First-principles data

monoclinic HgSe$_2$Sn (Cm), under biaxial strain of +0.5% in the (001) plane by PBE+D3(BJ) -> longest distance from Sn to its first shell of neighbours 2.747 Å, strain normal to the (001) plane -1.178 %
rhombohedral ordered Ga$_{0.5}$Al$_{0.5}$P (R3m), under biaxial strain of -1.5% in the (0001) plane by DFT (PBE) -> lattice constant a 3.825 Å, lattice constant c 19.59 Å, density 3.183 g/cm³, mean distance to the nearest neighbour 2.302 Å, shortest distance from P to its first shell of neighbours 2.225 Å, longest distance from P to its first shell of neighbours 2.383 Å
tetragonal ordered Hf$_{0.25}$Zr$_{0.75}$S$_2$ (P$\bar{4}$m2), under an applied pressure of 6 GPa by GFN1-xTB (tight binding) -> volume 19.4 Å³/atom
Hf2PtNiSi2 (P21/m) by SevenNet-l3i5 (machine-learned potential) -> volume 15.5 Å³/atom
rhombohedral ordered Sn$_{0.125}$Si$_{0.875}$ (R3m), under biaxial strain of +1% in the (0001) plane by GFN1-xTB (tight binding) -> calculated smallest direct gap 0.635 eV
orthorhombic FeSn$_2$ (Fmmm) by RPBE -> density of states within about 0.4 eV of the Fermi level 0.493 states/eV per atom, largest spin moment on one atom 1.708 μB; vs experiment: FeSn2 (tetragonal, I4/mcm): ordered moment = 1.6 μB (for Fe, neutron diffraction)
Sr2SbH (P4/mmm) by DFT (PBEsol) -> lowest optical phonon at the zone centre (negative if imaginary) 44.90 cm⁻¹
cubic CdF$_3$Rb by DFT (PBEsol) -> volume 17.2 Å³/atom
orthorhombic ordered Sn$_{0.5}$Si$_{0.5}$C (Pmm2) by PET-MAD-S 1.6 (machine-learned potential) (remark: doubtful: it includes the strain energy of another functional's geometry) -> formation energy 0.75 eV/atom
Al$_4$SSe$_2$Te, nanosheet by PBE+D3(BJ) (remark: doubtful) -> electron affinity 4.08 eV
Mn2Ir3Au3 (P-4m2), on the lattice of Mn2Co3Au3 by LDA (VWN) -> net magnetic moment 0.88 μB/atom
monoclinic ordered Hf$_{0.5}$Zr$_{0.5}$O$_2$ (Pc), under biaxial strain of +1.5% in the (001) plane by DFT (PBE) -> volume 12.0 Å³/atom
trigonal ordered Mg$_{0.5}$Cd$_{0.5}$Se (P3m1) by DFT-LDA -> volume 26.4 Å³/atom
ZrMoN2 (P-3m1) by r2SCAN meta-GGA -> volume 11.1 Å³/atom
tetragonal MgSe$_2$Sn (P4mm) by r2SCAN+rVV10 -> volume 27.5 Å³/atom
tetragonal O$_6$Pb$_2$TiZr (P4/mmm) by DFT (PBEsol) -> volume 13.1 Å³/atom
cubic Co$_3$NiV$_8$ (Pm$\bar{3}$m) by PET-OMat-S (machine-learned potential) (remark: without LO-TO splitting) -> highest zone-center phonon frequency 277 cm-1
orthorhombic ordered Ge$_{0.5}$Si$_{0.5}$O$_2$ (Pmn2$_1$), +1.5% [001]/[100] shear strain by DFT (PBEsol) -> lowest optical phonon at the zone centre (negative if imaginary) 177.7 cm⁻¹
orthorhombic ordered Zr$_{0.5}$Ti$_{0.5}$O$_2$ (Cmmm), (100) in-plane biaxial strain of +1.6%, no out-of-plane cell relaxation by DFT (PBEsol) -> calculated smallest direct gap 2.163 eV; vs experiment: unstrained Zr0.5Ti0.5O2 (alloy, Pbcn): band gap = 3.65 eV (diffuse reflectance at room temperature)
NaNiInF6 (P321) by PBE+U -> formation energy -2.71 eV/atom
trigonal Ga$_2$N$_3$Y (P3m1) by DFT (PBEsol) -> mean electron effective mass 0.15 m_e
zincblende Si$_{0.5}$Ge$_{0.5}$ by DFT (PBEsol) -> formation energy 0.02 eV/atom
orthorhombic CNNbTa (Amm2), starting from the Pm structure by DFT (PBEsol) -> lattice constant a 4.415 Å, lattice constant b 4.413 Å, lattice constant c 13.23 Å, density 11.59 g/cm³, mean distance to the nearest neighbour 2.191 Å, shortest distance from Nb to another atom 2.184 Å
AgIn (P-3m1), +2% biaxial strain in the (0001) plane by DFT (PBE) (remark: doubtful: the k-mesh, or the interpolation on it, may be too coarse) -> density of states within about 0.2 eV of the Fermi level 0.385 states/eV per atom, mean Fermi velocity 9.025 10⁵ m/s